Computed values

crystal, symmetry, case, functional, remark, result, lab value
BiCu₃Te₄, I4̄2m, -, MACE-MPA-0 (machine-learned potential), -, enthalpy of formation -0.08 eV atom⁻¹, -
C₈H₆N₂S₆, P2₁/c, at 0.5 GPa, mTASK, -, electron effective mass 0.84 m_e, -
Hf3Pb, Cmcm, -, BEEF-vdW, doubtful, volume per atom 22.5 Å^3/atom, -
TiZrC, R3m, -, SevenNet-l3i5 (machine-learned potential), -, volume per atom 15.9 Å^3/atom, -
SnIn₃Cu₁₂, P4/mmm, -, r2SCAN+rVV10, -, density of states N(E) averaged over approximately EF ± 0.4 eV 0.281 states/eV per atom, -
Pt3CuAl3, R3m, -, EAM (force field), doubtful: it relaxed to a cell whose proportions differ from the given one's by over 8%, G_VRH 46.54 GPa; VRH Young's modulus 126.2 GPa; elastic stiffness c11 233.8 GPa; elastic stiffness c12 127.7 GPa; elastic stiffness c13 102.9 GPa; elastic stiffness c33 189.8 GPa, -
Zr₃Se, Cmcm, -, MACE-MPA-0 (machine-learned potential), -, volume per atom 20.7 Å^3/atom, -
IrBaK₂O₄, I4̄m2, -, vdW-DF-C09, -, calculated Eg 0.29 eV, -
PtMn₃, P6₃/mmc, -, r²SCAN, -, enthalpy of formation 0.15 eV atom⁻¹, -
beta′-RuTa, -, +0.75% uniaxial strain along [001], WC, -, density of states N(E) averaged over approximately EF ± 0.2 eV 1.012 states/eV per atom; mean Fermi velocity ⟨vF⟩ 4.854 10⁵ m/s, -
Zr2Ru3IrSi2Ge, Amm2, -, HSE, "doubtful: the average over energy may be far from the value at the Fermi level itself, and can even change the other way", density of states N(E) averaged over approximately EF ± 0.2 eV 0.302 states/eV per atom, -
Be₂BO₃H, R3̄c, "+3% biaxial strain in the (0001) plane, other dimensions held", r²SCAN, -, hole eff. mass (directional harmonic avg.) 1.554 m_e; E_strained − E_unstrained 21.87 meV per atom; mean in-plane normal stress in the tension-positive convention 11.98 GPa, -
Zn₇Hf, Fm3̄m, -, WC, -, density of states N(E) averaged over approximately EF ± 0.2 eV 0.631 states/eV per atom, -
VLiTe₂, P3m1, -, r²SCAN, -, density of states N(E) averaged over approximately EF ± 0.4 eV 0.538 states/eV per atom; E − E(P63/mmc ordering) 117.5 meV per atom, -
PdAu₂Ta, Pmmn, -, r²SCAN, -, reflectance R at λ = 589 nm 46.99 %; k (589 nm) 2.408; n at 193 nm 1.501; k (193 nm) 2.271, -
Mn₂Ag₂NiO₆, R3, -, r²SCAN, -, electron effective mass 1.21 m_e, -
Sn₅HfN₈, R3̄m, -, PBE0, -, calculated Eg 2.50 eV, -
Sn₃S₄Te₂, P3m1, -, r2SCAN+D3(BJ), -, mass per unit volume 5.322 g cm⁻³; average nearest-neighbor distance 2.761 Å; unit-cell edge length a 3.619 Å; unit-cell parameter c 20.34 Å; average of the 6 shortest interatomic distances from the Sn site 2.762 Å, -
rock-salt SrO, Fm3̄m, -, AM05, -, calculated Eg 3.26 eV, band gap = 5.7 eV
MnNa₂TeO₆, R3, spins ferromagnetic, r²SCAN, -, enthalpy of formation -1.80 eV atom⁻¹, -
In3Ga4P3Sb4, R3m, -, r²SCAN, -, enthalpy of formation -0.21 eV atom⁻¹, -
Sc₃LaAs₄Se₄, Pm, -, LDA, -, calculated Eg 0.00 eV, -
CoPtNi2Ag4, I4mm, -, GGA-PBEsol, -, incompressibility 166 GPa, -
Ca₃BaGe₄O₁₂, Pm, -, GGA-PBEsol, -, volume per atom 10.8 Å^3/atom, -
Ga₃ZnTi₂, Cmmm, -0.5% uniaxial strain along [100], r²SCAN, -, unit-cell edge length a 3.774 Å; cell parameter along the b axis 12.11 Å; unit-cell parameter c 3.975 Å; mass per unit volume 6.770 g cm⁻³; average nearest-neighbor distance 2.684 Å; shortest Ti–X distance (X in the first shell) 2.687 Å, -
Sr₂STe, P4/nmm, -, r²SCAN, -, electron effective mass 0.41 m_e, -
BaPdP2, Cmcm, -, r2SCAN+SOC, -, calculated Eg 0.00 eV, -
Co₂NpGe₂, I4/mmm, -, HSE12s, -, net spin moment 1.45 μB per atom, -
Co₂B, I4/mcm, spins ferromagnetic, GGA-PBEsol, -, calculated Eg 0.00 eV, "Co2B (I4/mcm): band gap = 0 eV (a metal, no gap)"
cubic perovskite FeSrO₃, Pm3̄m, spins 120° spiral, GGA-PBEsol, -, net spin moment 0.00 μB per atom, "FeSrO3 (Pm-3m): saturation moment per atom = 0.7 μB (in a saturating field, 4 K, pulsed-field magnetization along [111])"
Cr₁₁Si₅, Pm3̄m, -, MACE-MPA-0 (machine-learned potential), -, G_VRH 64.50 GPa; VRH Young's modulus 174.2 GPa; elastic stiffness c11 257.8 GPa; elastic stiffness c12 162.4 GPa; elastic stiffness c44 78.95 GPa; ν (Hill average) 0.350, -
AlGa₄N₂As₃, R3m, at 5 GPa, r²SCAN, -, density of states N(E) averaged over approximately EF ± 0.2 eV 0.058 states/eV per atom, -